Q: What does r²SCAN+U give for monoclinic MgNi4O5(O2)2 (P2/c, #13)?
A: The average Bader charge of Mg is 1.78 e, the average Bader charge of Ni is 1.37 e and the average Bader charge of O is -0.81 e.

Q: What does hybrid DFT (HSE06) give for Cs2LiHg3F12 (R-3)?
A: The computed smallest valence-to-conduction band separation at the same k-point is 2.33 eV and the computed band-gap energy (incl. SOC) is 2.25 eV.

Q: What does r²SCAN+rVV10 give for monoclinic C19H19NO (Cc, #9)?
A: The N 2p orbital occupancy per atom is 3.6 and the nitrogen 2p band centre (filled states only, valence band top at zero) is -3.45 eV.

Q: What does DFT (r2SCAN) give for CaRu4Si2 (Cmmm)?
A: The CIELAB lightness L* is 83, the a* coordinate in CIELAB color space is -1, the b* value is -3 and the CIELAB chroma C* is 3.

Q: What does r²SCAN+U give for cubic Rb2CrF6 (Fm-3m, #225)?
A: The average volume per atom is 17.0 Å³ per atom.
Experimentally, Rb2CrF6 (Fm-3m) has a volume of 17.20 Å³/atom (diffraction).

Q: What does DFT (r2SCAN) give for VIr3Al2 (P4/mmm)?
A: The formation energy per atom is -0.88 eV atom⁻¹.

Task: estimate the DFT (r2SCAN) result for RbUOsO6 (Imma).
Answer: Os 5d orbital occupancy per atom 5.2, osmium 5d band centre (filled states only, valence band top at zero) -4.62 eV, O 2p orbital occupancy per atom 4.7 and oxygen 2p band centre (filled states only, valence band top at zero) -3.84 eV

Q: What does DFT (r2SCAN) give for tetragonal Rh2PdSb (P4/mmm, #123)?
A: The EFG Vzz (Sb) is -4.22 ×10²¹ V/m², the Sb-site field-gradient asymmetry parameter is 0.00, the Sb NQCC (absolute value) is 55.4 MHz and the highest Sb NQR frequency is 16.6 MHz.